First-principles data

Cd2BeSe3 [P3m1] by r²SCAN+D3(BJ) -> orientationally averaged effective hole mass (harmonic average) 0.319 m_0
SiO2 [P3121] by DFT-PBEsol -> mean atomic volume 12.8 Å³ per atom; vs experiment: volume = 12.55 Å³/atom (diffraction)
BaPtP [P213], +1.5% uniaxial strain along [111] by DFT-PBEsol -> density of states within about 0.4 eV of the Fermi energy 0.406 states/eV per atom, strain energy per atom 1.619 meV atom⁻¹, σ_uniaxial (tensile > 0) 1.563 GPa
Ba4BiSb [I4mm], (001) biaxial strain, ε = -2.4% by DFT-PBE -> (001) out-of-plane strain 1.147 %
VO [I-4m2], with the lattice vectors of FeO by PBEsol+U -> calculated band gap Eg 0.00 eV
1T-TiSe2 [P-3m1], at 2 GPa by PBE+D3(BJ) -> mean atomic volume 19.7 Å³ per atom; vs experiment: TiSe2 (P-3m1) at ambient pressure: volume = 21.60 Å³/atom (diffraction)
Si4CGe3 [Amm2] by TPSS -> density of states within about 0.2 eV of the Fermi energy 0.124 states/eV per atom
CuO2 [Cmcm] by r²SCAN+rVV10 -> formation energy per atom -0.16 eV atom⁻¹
SnSiO4 [C2], -0.75% axial strain in the [010] direction by DFT-PBEsol -> maximum first-shell bond length around tin 1.945 Å, average transverse strain 0.231 %
TlInN2 [P3m1], +2% biaxial strain in the (10-10) plane by DFT-PBEsol -> mean atomic volume 16.6 Å³ per atom
NbMo [Pm-3m], with the lattice vectors of TaNb by DFT-PBEsol -> density of states within about 0.2 eV of the Fermi energy 0.679 states/eV per atom, ⟨vF⟩ 7.309 10⁵ m/s
B1 TiC by AM05 -> B0 269 GPa; vs experiment: bulk modulus = 242.2 GPa (NaCl structure, from elastic constants)
SrPbTiSnO6 [Pmm2], with the lattice vectors of BaSrTiSnO6 by DFT (LDA) -> mean nearest-neighbour (NN) spacing 2.051 Å, average Pb-site bond length (12 nearest neighbors) 2.845 Å
Sr2ZrSnO6 [I4/m] by DFT-PBEsol -> lowest zone-centre optic mode frequency (negative when imaginary) -79.59 1/cm, mean clamped-ion dielectric constant 4.367, orientationally averaged refractive index in the long-wavelength limit 2.090, extraordinary minus ordinary refractive index 0.033
HfGeSi2O8 [Immm] by SevenNet-0 (machine-learned potential) -> Hill shear modulus 125.3 GPa, Hill-averaged Young's modulus 322.8 GPa, νH 0.288, vL (polycrystal) 8.216 km s⁻¹, S-wave velocity of the polycrystalline material 4.482 km s⁻¹, Debye temperature from elastic constants 698.9 K
GeSi3 [R3m] by DFT-PBEsol (remark: without LO-TO splitting) -> maximum zone-center phonon frequency (no LO-TO splitting) 489 1/cm; vs experiment: Si0.75Ge0.25 (diamond-type random alloy, Fd-3m): highest zone-centre phonon = 502 cm⁻¹ (film, 300 K, Raman scattering)
CsKSnCl6 [F-43m], -1.6% axial strain in the [001] direction by rev-vdW-DF2 -> CBM effective mass 0.46 m_0
YSc2In2N5 [R3m] by revPBE -> orientationally averaged effective hole mass (harmonic average) 0.432 m_0
PbBi2SnO6 [R3], (10-10) biaxial strain, ε = -1% by DFT (LDA) -> mean atomic volume 15.0 Å³ per atom
Co2PtPdNi4 [Pmmm] by MACE-MPA-0 (machine-learned potential) -> formation energy per atom 0.00 eV atom⁻¹
HfTi7N4 [Imm2] by PET-OMAD-S (machine-learned potential) (remark: without LO-TO splitting) -> maximum zone-center phonon frequency (no LO-TO splitting) 645 1/cm
Fe7Co [Im-3m] by EAM (force field) -> mean atomic volume 11.6 Å³ per atom
SnGeO4 [Cmmm] by HSE06@PBE -> calculated band gap Eg 2.39 eV
Heusler MnRh2Ge [Fm-3m] by DFT-PBE -> density of states within about 0.2 eV of the Fermi energy 0.505 states/eV per atom, ⟨vF⟩ 3.855 10⁵ m/s, degree of spin polarisation around EF 15.58 %, maximum atom-resolved spin moment 3.695 μ_B